ordered Sc$_{0.25}$Al$_{0.75}$N in Amm2, no. 38, -0.8% uniaxial strain along [010]; DFT-r2SCAN; energy relative to the unstrained cell: 0.561 meV/atom; uniaxial stress, positive in tension: -1.878 GPa
CuAg in P-3m1; PBEsol+SOC; density of states within about 0.2 eV of the Fermi level: 0.301 states/eV per atom
Y2ScRh3Ni6 in C2/m; PET-OMat-S (machine-learned potential); volume: 14.6 Å³ per atom
Li$_{6}$S$_{2}$Se in I4/mmm, no. 139; DFT-r2SCAN (remark: without LO-TO splitting); highest zone-center phonon frequency: 484 cm⁻¹
CF$_{5}$NS$_{2}$ in P$\bar{1}$, no. 2; PBE0; theoretical band gap: 5.23 eV
ordered Mg$_{0.5}$Zn$_{2.5}$Y$_{2}$Mn in I4mm, no. 107; PET-OMat-S (machine-learned potential); volume: 20.4 Å³ per atom
ordered Cs$_{1.5}$Rb$_{0.5}$Te in P$\bar{4}$m2, no. 115, -1.5% biaxial strain in the (001) plane; DFT-PBEsol; volume: 54.1 Å³ per atom
Ba$_{2}$HgS$_{2}$Br$_{2}$ in C2/m, no. 12; DFT-HSE06; density: 4.199 g/cm³; mean distance to the nearest neighbour: 2.821 Å; lattice constant a: 15.23 Å; lattice constant b: 4.843 Å; lattice constant c: 8.434 Å; β of the conventional cell: 117.2 °
Ga2BP3 in Imm2; DFT-r2SCAN; formation energy: -0.38 eV per atom
ordered Sc$_{0.25}$Ga$_{0.25}$Al$_{0.5}$N in Cm, no. 8; SevenNet-l3i5+D3(BJ) (machine-learned potential); bulk modulus: 179 GPa
Ni$_{5}$Al$_{3}$ in Cmmm, no. 65, +2% biaxial strain in the (100) plane; optB88-vdW; lowest optical phonon at the zone centre (negative if imaginary): 98.14 cm⁻¹
V$_{3}$Au$_{2}$ in I4/mmm, no. 139; PET-OMat-S (machine-learned potential); formation energy: -0.08 eV per atom
PdSnS2 in R-3m; DFT-PBEsol; volume: 18.2 Å³ per atom
Li$_{2}$LaInO$_{4}$ in I$\bar{4}$2m, no. 121; GAM; elastic constant C13: 44.81 GPa; elastic constant C33: 59.79 GPa; elastic constant C44: 29.77 GPa; Poisson's ratio (Hill average): 0.311; longitudinal speed of sound in a polycrystal: 4.598 km/s; transverse speed of sound in a polycrystal: 2.409 km/s
Mg2InNbO6 in R3, on the lattice of Mg2LaNbO6; DFT-PBEsol; lowest optical phonon at the zone centre (negative if imaginary): 145.2 cm⁻¹
ordered Cd$_{0.25}$Zn$_{0.75}$S$_{0.5}$Se$_{0.5}$ in Amm2, no. 38; DFT (LDA); hole mass (harmonic mean over directions): 0.281 m_e; shear modulus (Hill average): 27.96 GPa; Young's modulus (Hill average): 74.32 GPa; Poisson's ratio (Hill average): 0.329; longitudinal speed of sound in a polycrystal: 4.636 km/s
Li$_{2}$ZnBr$_{4}$ in P$\bar{4}$2m, no. 111; DFT-r2SCAN; lattice constant a: 5.875 Å; lattice constant c: 5.529 Å; density: 3.471 g/cm³; mean distance to the nearest neighbour: 2.456 Å; mean distance from Br to its 3 nearest neighbours: 2.497 Å
CsClF$_{2}$ in R$\bar{3}$m, no. 166; DFT-r2SCAN; static dielectric constant: 6.2
Ba$_{2}$MoCuN in P4/mmm, no. 123; DFT-PBEsol; elastic Debye temperature: 235.6 K
Ti$_{6}$HfAl in P$\bar{6}$m2, no. 187; PET-MAD-S 1.6 (machine-learned potential); formation energy: -0.09 eV per atom
α-SnS in Pnma, no. 62, +1% uniaxial strain along [001]; DFT-r2SCAN; lattice constant a: 11.36 Å; lattice constant b: 3.943 Å; lattice constant c: 4.596 Å; density: 4.864 g/cm³; mean distance to the nearest neighbour: 2.638 Å; shortest distance from S to its first shell of neighbours: 2.638 Å [lab value: SnS (Pnma): a = 11.201, b = 3.988, c = 4.332 Å (powder XRD, on the paper's own axes); unstrained SnS (Pnma): density 5.08 g/cm³ (288 to 298 K)]
NbRh3 in Pm-3m, -2% biaxial strain in the (111) plane; DFT-PBEsol; lowest optical phonon at the zone centre (negative if imaginary): 149.5 cm⁻¹
BiSbSe$_{3}$ in R3m, no. 160, at 3 GPa; r2SCAN+D3(BJ); volume: 26.2 Å³ per atom
ZrNb3Ti4Ge4 in Amm2; DFT-r2SCAN; volume: 16.8 Å³ per atom
CsCdBiCl6 in P312; r2SCAN+SOC; volume: 36.4 Å³ per atom
VFeCoGa in F$\bar{4}$3m, no. 216; TASK (remark: doubtful); density of states within about 0.2 eV of the Fermi level: 0.826 states/eV per atom; mean Fermi velocity: 2.468 10⁵ m/s; spin polarisation near the Fermi level: -28.43 %; largest spin moment on one atom: 2.341 μB
stannite Cu$_{2}$CdSnTe$_{4}$; DFT-HSE06; theoretical smallest direct gap: 0.733 eV
AlSiAs in Cm, no. 8; DFT-r2SCAN; volume: 22.1 Å³ per atom
Ti$_{2}$ZnN MAX phase, +2% biaxial strain in the (0001) plane; DFT-HSE06; volume: 13.4 Å³ per atom
TaW$_{2}$Mo in Imm2, no. 44; optPBE-vdW; volume: 16.6 Å³ per atom
In$_{2}$C$_{3}$N$_{6}$ in C2/m, no. 12, -1.5% uniaxial strain along [100]; DFT-r2SCAN; volume: 11.6 Å³ per atom
2H-BaNiO3 in P63/mmc, -3% [0001] uniaxial strain; DFT-HSE06; lattice constant a: 5.672 Å; lattice constant c: 4.631 Å; density: 6.281 g/cm³; mean distance to the nearest neighbour: 2.043 Å; shortest distance from Ni to its first shell of neighbours: 1.843 Å; longest distance from Ni to its first shell of neighbours: 1.843 Å [lab value: unstrained BaNiO3 (hexagonal, P63/mmc): a = 5.631, c = 4.808 Å]